CaZr2TeO8 (space group Cmmm) by DFT (r2SCAN) → ω_max 812 cm^-1, frequency of the uppermost LO branch as q → 0 812 cm^-1, first moment of the normalized phonon density of states 372 cm^-1, ΘD from the first moment of the phonon DOS 714 K, largest gap in the phonon spectrum 0 cm^-1, E_ZPE 69.2 meV/atom
LaPdGe2 (space group Cmcm) by DFT (r2SCAN) → ω_max 232 cm^-1, first moment of the normalized phonon density of states 132 cm^-1, ΘD from the first moment of the phonon DOS 253 K, largest gap in the phonon spectrum 0 cm^-1, E_ZPE 24.5 meV/atom, constant-volume specific heat (Cv, 298 K) 0.246 J g⁻¹ K⁻¹
Sr3ZnON2 (space group P4/mmm) by DFT (r2SCAN) → ω_max 747 cm^-1, frequency of the uppermost LO branch as q → 0 744 cm^-1, first moment of the normalized phonon density of states 239 cm^-1, ΘD from the first moment of the phonon DOS 459 K, largest gap in the phonon spectrum 141 cm^-1, E_ZPE 44.5 meV/atom
MnVF5 (space group C2/c) by r²SCAN+U → ω_max 695 cm^-1, frequency of the uppermost LO branch as q → 0 695 cm^-1, first moment of the normalized phonon density of states 277 cm^-1, ΘD from the first moment of the phonon DOS 532 K, largest gap in the phonon spectrum 0 cm^-1, E_ZPE 51.5 meV/atom
Gd2O3 (space group Ia-3) by DFT (r2SCAN) → ω_max 580 cm^-1, frequency of the uppermost LO branch as q → 0 569 cm^-1, first moment of the normalized phonon density of states 287 cm^-1, ΘD from the first moment of the phonon DOS 550 K, largest gap in the phonon spectrum 40 cm^-1, E_ZPE 53.3 meV/atom; vs experimental value: Gd2O3 (C2/m): Debye temperature 362 K (polycrystal, from elastic constants, sonic resonance)
MnP2O8 (space group C2/c) by r²SCAN+U → ω_max 1256 cm^-1, frequency of the uppermost LO branch as q → 0 1230 cm^-1, first moment of the normalized phonon density of states 527 cm^-1, ΘD from the first moment of the phonon DOS 1010 K, largest gap in the phonon spectrum 142 cm^-1, E_ZPE 97.9 meV/atom
Gd5Lu3O12 (space group I2_12_12_1) by DFT (r2SCAN) → ω_max 599 cm^-1, frequency of the uppermost LO branch as q → 0 589 cm^-1, first moment of the normalized phonon density of states 296 cm^-1, ΘD from the first moment of the phonon DOS 568 K, largest gap in the phonon spectrum 40 cm^-1, E_ZPE 55.1 meV/atom
eulytite (bismuth orthosilicate) by DFT (r2SCAN) → ω_max 994 cm^-1, frequency of the uppermost LO branch as q → 0 994 cm^-1, first moment of the normalized phonon density of states 398 cm^-1, ΘD from the first moment of the phonon DOS 764 K, largest gap in the phonon spectrum 311 cm^-1, E_ZPE 74.0 meV/atom
Cd5OS4 (space group I-4m2) by DFT (r2SCAN) → ω_max 421 cm^-1, frequency of the uppermost LO branch as q → 0 395 cm^-1
SrCa3F8 (space group Pm-3m) by DFT (r2SCAN) → ω_max 452 cm^-1, frequency of the uppermost LO branch as q → 0 452 cm^-1, first moment of the normalized phonon density of states 246 cm^-1, ΘD from the first moment of the phonon DOS 472 K, largest gap in the phonon spectrum 0 cm^-1, E_ZPE 45.7 meV/atom
Tb2Sn2O7 (space group Fd-3m) by DFT (r2SCAN) → ω_max 763 cm^-1, first moment of the normalized phonon density of states 343 cm^-1, ΘD from the first moment of the phonon DOS 658 K, largest gap in the phonon spectrum 22 cm^-1, E_ZPE 63.8 meV/atom, constant-volume specific heat (Cv, 298 K) 0.320 J g⁻¹ K⁻¹
LuZnPO (space group R-3m) by DFT (r2SCAN) → ω_max 573 cm^-1, frequency of the uppermost LO branch as q → 0 573 cm^-1, first moment of the normalized phonon density of states 240 cm^-1, ΘD from the first moment of the phonon DOS 461 K, largest gap in the phonon spectrum 44 cm^-1, E_ZPE 44.7 meV/atom
ZnTe (zinc telluride) (space group P6_422) by r²SCAN+rVV10 → ω_max 206 cm^-1, frequency of the uppermost LO branch as q → 0 206 cm^-1, first moment of the normalized phonon density of states 120 cm^-1, ΘD from the first moment of the phonon DOS 230 K, largest gap in the phonon spectrum 7 cm^-1, E_ZPE 22.3 meV/atom; vs experimental value: ZnTe (F-43m): Debye temperature 220 K; ZnTe (zincblende, F-43m): zone-centre LO phonon 206 cm⁻¹ (single crystal, 298 K, Raman scattering)
Al2BiSb (space group I-42d) by r²SCAN+rVV10 → ω_max 337 cm^-1, first moment of the normalized phonon density of states 185 cm^-1, ΘD from the first moment of the phonon DOS 355 K, largest gap in the phonon spectrum 129 cm^-1, E_ZPE 34.4 meV/atom, constant-volume specific heat (Cv, 298 K) 0.238 J g⁻¹ K⁻¹
BaY3(BO3)4 (space group R32) by DFT (r2SCAN) (remark: may be too low, without LO-TO splitting) → ω_max 1290 cm^-1
Rb6H5Cl (space group C2/m) by r²SCAN+rVV10 → ω_max 758 cm^-1, frequency of the uppermost LO branch as q → 0 758 cm^-1, first moment of the normalized phonon density of states 275 cm^-1, ΘD from the first moment of the phonon DOS 527 K, largest gap in the phonon spectrum 268 cm^-1, E_ZPE 51.1 meV/atom
YCoC (space group P4_2/mmc) by DFT (r2SCAN) (remark: may be too low, without LO-TO splitting) → ω_max 853 cm^-1
SiSe2 (silicon(IV) selenide) (space group P2_1/c) by r²SCAN+rVV10 → ω_max 499 cm^-1, frequency of the uppermost LO branch as q → 0 495 cm^-1, first moment of the normalized phonon density of states 219 cm^-1, ΘD from the first moment of the phonon DOS 420 K, largest gap in the phonon spectrum 106 cm^-1, E_ZPE 40.7 meV/atom
FeVSbO6 (space group P42nm) by r²SCAN+U → ω_max 786 cm^-1, first moment of the normalized phonon density of states 398 cm^-1, ΘD from the first moment of the phonon DOS 763 K, largest gap in the phonon spectrum 0 cm^-1, E_ZPE 74.0 meV/atom, constant-volume specific heat (Cv, 298 K) 0.504 J g⁻¹ K⁻¹
ZnMoO2 (space group R-3m) by r²SCAN+U (remark: has imaginary modes; may be too low, without LO-TO splitting) → ω_max 562 cm^-1
Ba2Se3 (space group Cmc21) by r²SCAN+rVV10 → ω_max 213 cm^-1, frequency of the uppermost LO branch as q → 0 213 cm^-1, first moment of the normalized phonon density of states 100 cm^-1, ΘD from the first moment of the phonon DOS 192 K, largest gap in the phonon spectrum 20 cm^-1, E_ZPE 18.6 meV/atom
CuMnCrS4 (space group Imma) by DFT (r2SCAN) (remark: may be too low, without LO-TO splitting) → ω_max 396 cm^-1
InGaS3 (space group Cmc21) by r²SCAN+rVV10 → ω_max 419 cm^-1, frequency of the uppermost LO branch as q → 0 419 cm^-1, first moment of the normalized phonon density of states 212 cm^-1, ΘD from the first moment of the phonon DOS 406 K, largest gap in the phonon spectrum 20 cm^-1, E_ZPE 39.4 meV/atom
Cu2SiSe3 (space group Cmc2_1) by DFT (r2SCAN) → ω_max 449 cm^-1, frequency of the uppermost LO branch as q → 0 444 cm^-1, first moment of the normalized phonon density of states 176 cm^-1, ΘD from the first moment of the phonon DOS 338 K, largest gap in the phonon spectrum 89 cm^-1, E_ZPE 32.8 meV/atom